First-principles data

compound  space group  system  method  result  experiment
PtNiAl3  P3m1, no. 156  -  PET-OMat-S (machine-learned potential)  shear modulus (Hill average) 76.20 GPa; Young's modulus (Hill average) 193.4 GPa; elastic constant C11 228.3 GPa; elastic constant C12 97.01 GPa; elastic constant C13 80.74 GPa; elastic constant C33 287.9 GPa  -
Co4InAl  P-6m2  -  PET-OMat-S (machine-learned potential)  volume 13.0 Å³ per atom  -
SrLaCoO4  Cmcm, no. 63  -  DFT (PBE)  formation energy -2.37 eV per atom  -
MoReSe4  P-6m2, no. 187  -  rev-vdW-DF2  volume 20.2 Å³ per atom  -
NaLaZr2O6  Imm2, no. 44  -  SevenNet-0 (machine-learned potential)  energy relative to the Cm structure -30.17 meV/atom  -
fluorite-type PtAl2  -  -  AM05  elastic constant C44 46.50 GPa  -
Ta2TiC2Si  I4mm, no. 107  -  r2SCAN meta-GGA  density of states within about 0.2 eV of the Fermi level 0.228 states/eV per atom  -
Y3AlO6  R-3, no. 148  -  r2SCAN meta-GGA  electron effective mass 2.05 electron masses  -
K3Cl2Br  I4/mmm  -  DFT (PBE)  volume 34.4 Å³ per atom  -
GaSb  -  using the AlSb cell parameters  r2SCAN meta-GGA  shear modulus (Hill average) 33.83 GPa; Young's modulus (Hill average) 82.20 GPa; elastic constant C11 80.70 GPa; elastic constant C12 31.76 GPa; elastic constant C44 42.02 GPa  unstrained GaSb (F-43m): C11 88.39 GPa (298 K, ultrasonic wave velocities), C12 40.4 GPa (single crystal, 298 K, adiabatic), C44 43.16 GPa (single crystal, 298 K); unstrained GaSb (cubic, F-43m): Young's modulus 76 GPa (298 K); unstrained GaSb (zincblende, F-43m): shear modulus 35.4 GPa (isotropic polycrystal average)
K4SrSe2F2  P4/mmm, no. 123  -1.2% uniaxial deformation along [001]  PBE0@PBE  computed smallest direct gap 2.917 eV  -
RbSr3AsSe2  P4/mmm, no. 123  ε_biax = -3% in the (001) plane  r2SCAN meta-GGA  strain normal to the (001) plane 0.598 %  -